* GaAlAs2 in P3m1, +2.4% uniaxial strain along [0001]: DFT (PBEsol) (remark: without LO-TO splitting) maximum zone-center phonon frequency (no LO-TO splitting) 349 cm^-1
* MoBeO$_4$ in #82: SevenNet-0 (machine-learned potential) (remark: without LO-TO splitting) maximum zone-center phonon frequency (no LO-TO splitting) 979 cm^-1
* cubic BAs in F-43m, +3% biaxial strain in the (001) plane: DFT (PBEsol) (remark: without LO-TO splitting) maximum zone-center phonon frequency (no LO-TO splitting) 663 cm^-1 [lab value: unstrained BAs (zinc blende, F-43m): highest zone-centre phonon = 697.7 cm⁻¹ (single crystal, Raman spectroscopy)]
* AlIn$_2$P$_2$As in #119: PET-OMAD-S (machine-learned potential) (remark: without LO-TO splitting) maximum zone-center phonon frequency (no LO-TO splitting) 393 cm^-1
* Al4PSb3 in R3m: DFT (PBEsol) (remark: without LO-TO splitting) maximum zone-center phonon frequency (no LO-TO splitting) 414 cm^-1
* CdTe, (001) biaxial strain, ε = -2%: LAK (remark: without LO-TO splitting) maximum zone-center phonon frequency (no LO-TO splitting) 131 cm^-1 [lab value: unstrained CdTe (F-43m): highest zone-centre phonon = 141 cm⁻¹ (Raman scattering)]
* rock-salt ScN in Fm-3m, +2.25% biaxial strain in the (001) plane: WC (remark: without LO-TO splitting) maximum zone-center phonon frequency (no LO-TO splitting) 352 cm^-1 [lab value: ScN (Fm-3m): highest zone-centre phonon = 340.7 cm⁻¹ (film, spectroscopic ellipsometry)]
* hexagonal HfB$_2$: DFT (PBEsol) (remark: without LO-TO splitting) maximum zone-center phonon frequency (no LO-TO splitting) 823 cm^-1
* BeF2 in Fm-3m: DFT (PBEsol) (remark: without LO-TO splitting) maximum zone-center phonon frequency (no LO-TO splitting) 474 cm^-1
* PtMo$_2$W in #123: PET-OMat-S (machine-learned potential) (remark: without LO-TO splitting) maximum zone-center phonon frequency (no LO-TO splitting) 212 cm^-1
* NaAs3 in R-3m: DFT (PBEsol) (remark: without LO-TO splitting) maximum zone-center phonon frequency (no LO-TO splitting) 340 cm^-1
* NbTa in #221: DFT (r2SCAN) (remark: without LO-TO splitting) maximum zone-center phonon frequency (no LO-TO splitting) 193 cm^-1
* CsCl-type MgLi: DFT (PBEsol) (remark: without LO-TO splitting) maximum zone-center phonon frequency (no LO-TO splitting) 326 cm^-1
* Co$_4$GeSi$_3$ in #146: DFT (PBEsol) (remark: without LO-TO splitting) maximum zone-center phonon frequency (no LO-TO splitting) 427 cm^-1
* Pb$_3$La in #221: DFT (PBE) (remark: without LO-TO splitting) maximum zone-center phonon frequency (no LO-TO splitting) 111 cm^-1
* rock-salt CsF, at p = 2 GPa: DFT (PBEsol) (remark: without LO-TO splitting) maximum zone-center phonon frequency (no LO-TO splitting) 143 cm^-1 [lab value: CsF (Fm-3m): highest zone-centre phonon = 127 cm⁻¹ (film, far-infrared transmission)]
* Os$_2$LaSi$_2$ in #139: DFT (PBEsol) (remark: without LO-TO splitting) maximum zone-center phonon frequency (no LO-TO splitting) 400 cm^-1
* antifluorite Be$_2$C, at p = 15 GPa: DFT (PBEsol) (remark: without LO-TO splitting) maximum zone-center phonon frequency (no LO-TO splitting) 768 cm^-1
* rock-salt BaO: DFT (PBE) (remark: without LO-TO splitting) maximum zone-center phonon frequency (no LO-TO splitting) 72 cm^-1 [lab value: highest zone-centre phonon = 146 cm⁻¹ (infrared TO mode)]
* AlTi$_2$B in #194: MACE-MPA-0 (machine-learned potential) (remark: without LO-TO splitting) maximum zone-center phonon frequency (no LO-TO splitting) 470 cm^-1
* InAlSi in F-43m: DFT (PBEsol) (remark: without LO-TO splitting) maximum zone-center phonon frequency (no LO-TO splitting) 215 cm^-1
* gamma-CuI in #216: DFT (PBEsol) (remark: without LO-TO splitting) maximum zone-center phonon frequency (no LO-TO splitting) 146 cm^-1 [lab value: highest zone-centre phonon = 133 cm⁻¹ (single crystal, 80 K, Raman)]
* PtLi in #187: DFT (r2SCAN) (remark: without LO-TO splitting) maximum zone-center phonon frequency (no LO-TO splitting) 431 cm^-1
* Al$_3$PAs$_2$ in #119: DFT-LDA (remark: without LO-TO splitting) maximum zone-center phonon frequency (no LO-TO splitting) 430 cm^-1
* MgGeN$_2$ in #166: SevenNet-0 (machine-learned potential) (remark: without LO-TO splitting) maximum zone-center phonon frequency (no LO-TO splitting) 657 cm^-1
* NbZr2TiN4 in P4/mmm: DFT (PBEsol) (remark: without LO-TO splitting) maximum zone-center phonon frequency (no LO-TO splitting) 559 cm^-1
* Pt$_2$Si in #139: revPBE (remark: without LO-TO splitting) maximum zone-center phonon frequency (no LO-TO splitting) 316 cm^-1
* cubic double perovskite WZnBa$_2$O$_6$, at p = 4 GPa: DFT (PBEsol) (remark: without LO-TO splitting) maximum zone-center phonon frequency (no LO-TO splitting) 834 cm^-1 [lab value: WZnBa2O6 (Fm-3m) at ambient pressure: highest zone-centre phonon = 822 cm⁻¹ (powder, Raman)]
* Ca2ZnP2 in I4/mmm: PET-OMat-S (machine-learned potential) (remark: without LO-TO splitting) maximum zone-center phonon frequency (no LO-TO splitting) 408 cm^-1
* NiSe$_2$ in #205: PET-OMAD-S (machine-learned potential) (remark: without LO-TO splitting) maximum zone-center phonon frequency (no LO-TO splitting) 220 cm^-1
* CaO, at p = 4 GPa: PET-OMAD-S (machine-learned potential) (remark: without LO-TO splitting) maximum zone-center phonon frequency (no LO-TO splitting) 293 cm^-1 [lab value: CaO (Fm-3m) at ambient pressure: highest zone-centre phonon = 295 cm⁻¹ (infrared dielectric response)]
* SrGe$_4$ in #139: DFT (PBEsol) (remark: without LO-TO splitting) maximum zone-center phonon frequency (no LO-TO splitting) 190 cm^-1